Calculated properties

formula	space group	case	theory	remark	result	observed
Sn2NbS6	P-31m	2D sheet, 2-layer	r2SCAN+D3(BJ)	-	density of states within about 0.2 eV of the Fermi level 0.197 states/eV per atom	-
keutschite (Cu2AgAsS4)	-	neutral sulfur on the arsenic site (S_{As}), 40-atom supercell, elemental reference states	PET-OMat-S (machine-learned potential)	-	defect formation energy 1.90 eV	-
Hg4CdSeTe4	Imm2	(0 1 0) surface plane, 9.1 Å slab	HSE06 hybrid DFT	-	calculated band gap 1.30 eV	-
Mo8WNb3	Immm	(0 0 1) surface plane, 9.5 Å slab	GGA-PBEsol	-	work function 4.17 eV	-
SnTe2	P-3m1	neutral Te interstitial, 27-atom cell, Te-rich	rVV10	doubtful: it includes the strain energy of another functional's geometry	defect formation energy 2.92 eV	-
CuIr8	I4/mmm	(1 1 0) surface plane, 11.4 Å slab	HSEsol	-	calculated band gap 0.00 eV	-
InAlBP3	Imm2	-	HSE06 hybrid DFT	-	calculated band gap 1.20 eV	-
ordered Hf0.8Zr0.2Se2	C2/m	2D sheet, 1-layer-thick film	PET-OMAD-S+D3(BJ) (machine-learned potential)	-	cleavage energy 0.72 J/m²	-
Zn2GeO4	R-3	-	WC	-	calculated band gap 2.06 eV	band gap = 4.4 eV (powder, diffuse reflectance)
ZrNiGe	P4/nmm	-	rev-vdW-DF2	doubtful: it includes the strain energy of another functional's geometry	energy of formation -0.78 eV per atom	-
Y4Al2O	-	(100) film, about 11 Å thick (on the ordered crystal's own axes)	HSE06 hybrid DFT	-	work function 3.03 eV	-
LaPdAs	Cmcm	-	SevenNet-0 (machine-learned potential)	-	shear modulus (Hill average) 23.04 GPa; Young's modulus (Hill average) 63.59 GPa; elastic constant C11 143.1 GPa; elastic constant C12 102.7 GPa; elastic constant C13 60.08 GPa; elastic constant C33 97.76 GPa	-
Al7P3AsSb3	R3m	S substituting for P (site 2 of 3), 1 in 9	GGA-PBEsol	doubtful: it relaxed to a cell whose proportions differ from the given one's by over 8%	substitution energy 0.17 eV	-
WNb2CN2	P-6m2	-	PET-MAD-S 1.6 (machine-learned potential)	-	lowest optical phonon at the zone centre (negative if imaginary) 119.6 cm⁻¹	-
chalcopyrite SnZnP2	-	-	GW (G₀W₀@r2SCAN)	-	calculated widest gap near the Fermi level 1.567 eV; calculated gap between filled and empty levels 1.567 eV	band gap = 1.45 eV (chalcopyrite)
Sc5Bi4Te	I4/m	-	r2SCAN+SOC	-	calculated band gap 0.00 eV	-
ScSeS	C2/m	(001) surface, 15.1 Å film	r2SCAN+SOC	-	electron affinity 4.34 eV	-
AlGaCu2Pd2Zr2	P-4m2	-	HSE06 hybrid DFT	-	density of states within about 0.4 eV of the Fermi level 0.305 states/eV per atom; shear modulus (Hill average) 37.05 GPa; Young's modulus (Hill average) 102.5 GPa; elastic constant C11 209.4 GPa; elastic constant C12 96.58 GPa; elastic constant C13 132.3 GPa	-
ZnRh3Cr2	P4/mmm	(1 0 1) surface plane, 5.7 Å slab	GGA-PBEsol	-	work function 4.32 eV	-
Al2Fe	P4/mmm	-	PBEsol+DMFT	-	largest lasting moment of a d shell in the paramagnet 0.575 μB; largest instantaneous moment of a d shell 1.722 μB	-
Pb2CoTeO6	C2/m	neutral O vacancy (site 2 of 2), 30-atom cell, from the pure elements	GGA-PBEsol	-	defect formation energy 1.99 eV	-
Mg2ScZn	F-43m	neutral Sc vacancy, 32-atom cell	GGA-PBEsol	-	density of states within about 0.4 eV of the Fermi level 0.474 states/eV per atom	-
La3PSe2	C2/m	(0 1 0) surface plane, 19.1 Å slab	r2SCAN+SOC	-	density of states within about 0.2 eV of the Fermi level 0.488 states/eV per atom	-
Ga2Nb2Ti	P4/mbm	-	mBEEF	-	density of states within about 0.2 eV of the Fermi level 0.809 states/eV per atom	-